Calculations on LiNbO3-type ZnSnO₃ with hybrid DFT (HSE06) yield a net spin moment of 0.00 μ_B/atom. Calculations on tetragonal ZnBeTe₂ (P4̄m2, tetragonal) with r2SCAN+rVV10 yield a net spin moment of 0.00 μ_B/atom. Calculations on the (001) surface of BiO2 (C2/c) with r2SCAN+rVV10 yield a surface energy of 1.01 J m-2. With RPA, on RPBE's structures, we obtain for the hexagonal Li₄GaGe (101̄1) surface (P6/mmm, hexagonal) a RPA adsorption energy of CO of -0.52 eV. Calculations on Ca3Al2N4 (C2/c) with DFT (r2SCAN) yield a calculated smallest direct gap of 2.96 eV. Calculations on tetragonal Ga₂GeTe (I4̄2d, tetragonal) with r2SCAN+rVV10 yield a bulk modulus of 56 GPa. With DFT (r2SCAN), we obtain for the monoclinic Ni₄B₃ (112̄) surface (C2/c, monoclinic) (nonmagnetic calculation) a work function of 4.95 eV. With a Pourbaix diagram (r2SCAN, with tabulated energies of ions and oxides), we obtain for CoAl2 (Fd-3m) (pH: 7) a Gibbs free energy relative to the stable Pourbaix phases at 1.23 V and pH 7 of 6.03 eV atom⁻¹, a fraction of non-O, non-H atoms dissolved or released as gas at pH 7 and 1.23 V of 0.00 % and a volume ratio of oxygen-containing solid products to the parent phase at pH 7 and 1.23 V of 3.2. With DFT (r2SCAN), we obtain for orthorhombic LaMg₁₀Pd₂ (Fmmm, orthorhombic) a net spin moment of 0.00 μ_B/atom. Calculations on hexagonal CoAl₆Ge₂ (P6̄2m, hexagonal) with DFT (r2SCAN) yield an E_f of -0.11 eV atom⁻¹. With hybrid DFT (HSE06), we obtain for triclinic AuSeO₃ (P1̄, triclinic) a calculated smallest direct gap of 2.44 eV and a calculated Eg^SOC of 2.17 eV. Calculations on trigonal ZrNb₂C₂ (P3̄m1, trigonal) with DFT (r2SCAN) yield a calculated band gap of 0.00 eV. With DFT (r2SCAN), we obtain for cubic Fe₇Co₂₄Sb (Pm3̄m, cubic) a bulk modulus of 197 GPa. With the study of a defect (r2SCAN+rVV10, against HSE06's band edges), we obtain for a Cl interstitial in cubic ordered Mg₀.₂₅Cd₀.₇₅Te (P4̄3m, cubic) a defect formation energy at mid-gap under the most favorable growth conditions of 2.00 eV and a ΔEf of the interstitial (EF at mid-gap, μ of the pure element) of -0.36 eV. With HSE06, as a correction to r2SCAN+rVV10, we obtain for the tetragonal RbNdTe₄ (001) surface (P4/nbm, tetragonal) (remark: 4f levels left out) a HSE06 depth of the valence band maximum below the vacuum level of 1.69 eV and an E_vac − E_CBM (HSE06, most stable face) of 0.91 eV. With DFT (r2SCAN), we obtain for monoclinic ScO₂ (C2/m, monoclinic) a net spin moment of 0.00 μ_B/atom. Calculations on the (001) surface of SmMoO4Cl (C2/m) with RPBE yield a RPBE-calculated hydrogen adsorption energy ΔE_H* of 0.80 eV. Calculations on hexagonal Sc₃P₂Te (P6₃/mmc, hexagonal) with DFT (r2SCAN) yield a crystal density of 4.33 g/cm^3, an E_hull (compound itself excluded from the hull) of -9 meV/atom, an E_coh per atom of 5.18 eV atom⁻¹ and an electronic density of states at the Fermi level N(EF) of 0.27 per eV per atom. Calculations on RbGdO2 (R-3m) with DFT (r2SCAN) yield a net spin moment of 0.00 μ_B/atom. Calculations on rhombohedral Bi₂Se₃ with optB86b-vdW yield an E_f of -0.39 eV atom⁻¹. Measurements on it find a formation enthalpy of -33.9 kcal/mol, or -0.294 eV/atom (298 K, vapour pressure). Calculations on the tetragonal NdAu₂Ge₂ (112) surface (I4/mmm, tetragonal) with DFT (r2SCAN) yield a work function of 4.29 eV. With DFT (r2SCAN), we obtain for LiMg24Ni7O32 (P4/mmm) a bulk modulus of 174 GPa. With DFT (r2SCAN), we obtain for orthorhombic NbNiAs (Pnma, orthorhombic) an average volume per atom of 14.1 A^3/atom. With hybrid DFT (HSE06), we obtain for orthorhombic SrYAgSe₃ (Cmcm, orthorhombic) a calculated band gap of 2.21 eV. Calculations on a Cu interstitial in hexagonal Al₄SiC₄ (P6₃mc, hexagonal) with the study of a defect (r2SCAN, against HSE06's band edges, with one trapped carrier's self-interaction removed) yield a defect formation energy at mid-gap under the most favorable growth conditions of 2.87 eV and a ΔEf of the interstitial (EF at mid-gap, μ of the pure element) of 2.71 eV. With r2SCAN, averaged at 300 K, over all directions, we obtain for LiGaO2 (Pna21) an average hole effective mass of 1.94 m₀. Calculations on the Heusler-type Mn₃Si (110) surface with DFT (r2SCAN) yield a surface energy of 1.78 J m-2. Calculations on the tetragonal TiGa₂ (116) surface (I4₁/amd, tetragonal) with RPBE (remark: on (116), C next to Ga, O to Ti) yield a DFT-RPBE energy of side-by-side CO₂ dissociation products of -0.44 eV. Calculations on La3ScO6 (P21/c) with hybrid DFT (HSE06) yield a calculated band gap of 5.84 eV. With DFT (r2SCAN), we obtain for monoclinic Hf₄CN₂ (C2/m, monoclinic) a net spin moment of 0.00 μ_B/atom. With r2SCAN+rVV10, we obtain for tetragonal Ca₄ZnO₅ (I4, tetragonal) a G of 72 GPa and an E of 180 GPa. Calculations on the hexagonal Y₅Si₃ (0001) surface (P6₃/mcm, hexagonal) with DFT (r2SCAN) yield a surface energy of 1.21 J m-2.